Cu2GaAlSeS3 in P1
functional: GAM
remark: without LO-TO splitting
top optical phonon: 395 cm-1

Na2ZnSiSe4 in I-4
functional: r²SCAN
remark: without LO-TO splitting
top optical phonon: 417 cm-1

V2AlC MAX phase in P63/mmc, -1.5% biaxial strain in the (11-20) plane
functional: GGA-PBEsol
remark: without LO-TO splitting
top optical phonon: 748 cm-1

trigonal BaSi2 in No. 164
functional: GGA-PBEsol
remark: without LO-TO splitting
top optical phonon: 416 cm-1
measured: BaSi2 (orthorhombic, Pnma): highest zone-centre phonon = 486 cm⁻¹ (film, Raman microscopy)

LuCuO2 in No. 166, +2% biaxial (10-10) strain at constant perpendicular cell length
functional: MACE-MPA-0 (machine-learned potential)
remark: without LO-TO splitting
top optical phonon: 580 cm-1

Cu2CdGeSe3Te in No. 8, +1% uniaxial deformation along [010], cell otherwise fixed
functional: GGA-PBEsol
remark: without LO-TO splitting
top optical phonon: 247 cm-1

HgGaF4 in P-1
functional: HSE06+D3(BJ)
remark: without LO-TO splitting
top optical phonon: 584 cm-1

W2MoSi2C5 in No. 156
functional: GGA-PBEsol
remark: without LO-TO splitting
top optical phonon: 774 cm-1

MgPtPd2 in No. 123
functional: GGA-PBEsol
remark: without LO-TO splitting
top optical phonon: 272 cm-1

Zr2Mo3Al in R-3m
functional: SevenNet-0 (machine-learned potential)
remark: without LO-TO splitting
top optical phonon: 335 cm-1

TaMnIrAl in F-43m, +1.5% uniaxial strain along [111]
functional: MACE-MPA-0 (machine-learned potential)
remark: without LO-TO splitting
top optical phonon: 295 cm-1

Ba3SrGe2Te8 in No. 6
functional: GGA-PBEsol
remark: without LO-TO splitting
top optical phonon: 234 cm-1

HfZr3CN3 in No. 221
functional: r²SCAN
remark: without LO-TO splitting
top optical phonon: 550 cm-1

MgHf3C4 in No. 221
functional: HISS
remark: without LO-TO splitting
top optical phonon: 583 cm-1

Ga2Al3P5 in No. 119
functional: r²SCAN
remark: without LO-TO splitting
top optical phonon: 478 cm-1

Zr2SnS5Se in No. 156
functional: r2SCAN+D3(BJ)
remark: without LO-TO splitting
top optical phonon: 355 cm-1

NbPtSi in No. 62
functional: r²SCAN
remark: without LO-TO splitting
top optical phonon: 425 cm-1

InGa3P4 in No. 6
functional: r²SCAN
remark: without LO-TO splitting
top optical phonon: 385 cm-1

Ba2GaO3Cl in No. 129
functional: r²SCAN
remark: without LO-TO splitting
top optical phonon: 604 cm-1

MgCdTe2 in P-4m2, at 0.5 GPa
functional: r²SCAN
remark: without LO-TO splitting
top optical phonon: 261 cm-1

Ca2Mg3Al in No. 166
functional: GGA-PBEsol
remark: without LO-TO splitting
top optical phonon: 317 cm-1

Mg2CdO3 in No. 129
functional: r²SCAN
remark: without LO-TO splitting
top optical phonon: 672 cm-1

ZnY3N in Pmmm
functional: HSE12s
remark: without LO-TO splitting
top optical phonon: 420 cm-1

Ge2MgSe2Te in No. 71
functional: GGA-PBEsol
remark: without LO-TO splitting
top optical phonon: 255 cm-1

Zn2TiGeO6 in R3
functional: GGA-PBEsol
remark: without LO-TO splitting
top optical phonon: 744 cm-1

Ta2PtPd in No. 65, (001) biaxial strain, ε = +1%
functional: PET-OMat-S (machine-learned potential)
remark: without LO-TO splitting
top optical phonon: 182 cm-1

rhombohedral LaGaO3 in No. 167, under 15 GPa pressure
functional: r²SCAN
remark: without LO-TO splitting
top optical phonon: 809 cm-1

TiRh2Ni in No. 123
functional: HSE
remark: without LO-TO splitting
top optical phonon: 260 cm-1

Ga3AlN4 in R3m
functional: r²SCAN
remark: without LO-TO splitting
top optical phonon: 785 cm-1

Ni3C in R-3c
functional: HSE
remark: without LO-TO splitting
top optical phonon: 699 cm-1

MnP-type NiGe, +2% uniaxial deformation along [001], cell otherwise fixed
functional: GGA-PBEsol
remark: without LO-TO splitting
top optical phonon: 272 cm-1

Ni2SiO4 spinel, (110) biaxial strain, ε = +1.6%
functional: GGA-PBEsol
remark: without LO-TO splitting
top optical phonon: 785 cm-1
measured: unstrained Ni2SiO4 (spinel, Fd-3m): highest zone-centre phonon = 849 cm⁻¹ (Raman)